Computed values

With revPBE+D3, we obtain for Na2Ta4O11 in R-3c a theoretical smallest valence-to-conduction band separation at the same k-point of 3.68 eV. In the lab, Na2Ta4O11 (R-3c) shows a smallest direct gap of 4.5 eV (powder, UV-vis diffuse reflectance).

Calculations on tetragonal BiOCl in P4/nmm with HSE06, corrected for spin-orbit coupling yield a theoretical smallest valence-to-conduction band separation at the same k-point of 3.91 eV. As measured, BiOCl (P4/nmm) has a smallest direct gap of 3.5 eV (298 K, optical absorption).

With G0W0 from PBE, we obtain for tetragonal CsAuCl3 perovskite in I4/mmm (on the r2SCAN+rVV10 structure) a theoretical smallest valence-to-conduction band separation at the same k-point of 1.15 eV.

With HSE06, we obtain for trigonal tellurium a theoretical smallest valence-to-conduction band separation at the same k-point of 0.96 eV. Experimentally, it has a band gap of 0.32 eV (300 K, direct).

Calculations on β-manganese monosulfide in F-43m with HSE06+D3 yield a theoretical smallest valence-to-conduction band separation at the same k-point of 3.36 eV.

With G0W0 from HSE06, we obtain for Ga2SnGeS6 in Fdd2 (on the r2SCAN+rVV10 structure) a theoretical smallest valence-to-conduction band separation at the same k-point of 2.78 eV.

Calculations on m-hafnium dioxide with MS2 yield a theoretical smallest valence-to-conduction band separation at the same k-point of 4.33 eV. Experiment gives it a smallest direct gap of 5.61 eV (monoclinic, powder, 300 K, diffuse reflectance).

With r2SCANh, we obtain for NaSi3BO8 in P-1 a theoretical smallest valence-to-conduction band separation at the same k-point of 7.07 eV.

Calculations on BaH2 in Pnma with BLYP yield a theoretical smallest valence-to-conduction band separation at the same k-point of 3.65 eV.

With PBE+D3, we obtain for RbAg2SbS4 in P3221 a theoretical smallest valence-to-conduction band separation at the same k-point of 0.72 eV.

With rVV10, we obtain for orthorhombic strontium plumbate in Pnma a theoretical smallest valence-to-conduction band separation at the same k-point of 0.79 eV. When SrPbO3 (Pnma) is measured, the band gap is 1.76 eV (optical).

With G0W0 from r2SCAN, we obtain for rock-salt RbF in Fm-3m (on the r2SCAN structure) a theoretical smallest valence-to-conduction band separation at the same k-point of 9.79 eV. In the lab, it shows a band gap of 10.4 eV.

With r2SCAN, we obtain for zinc telluride a theoretical smallest valence-to-conduction band separation at the same k-point of 1.78 eV. Measurements on ZnTe (F-43m) find a band gap of 2.26 eV.

Calculations on orthorhombic CuGeO3 in Pmma with HSEsol yield a theoretical smallest valence-to-conduction band separation at the same k-point of 3.99 eV. Measurements on CuGeO3 (dehydrated dioptase type, R-3) find a band gap of 3.47 eV (powder, 300 K, UV-VIS reflectance).

Calculations on lithium metagermanate in Cmc21 with r2SCAN yield a theoretical smallest valence-to-conduction band separation at the same k-point of 4.47 eV. Experimentally, it has an optical gap of 6.0 eV.

With PBE0, we obtain for Cs2Ba3(P2O7)2 in P212121 (on the r2SCAN structure) a theoretical smallest valence-to-conduction band separation at the same k-point of 7.35 eV.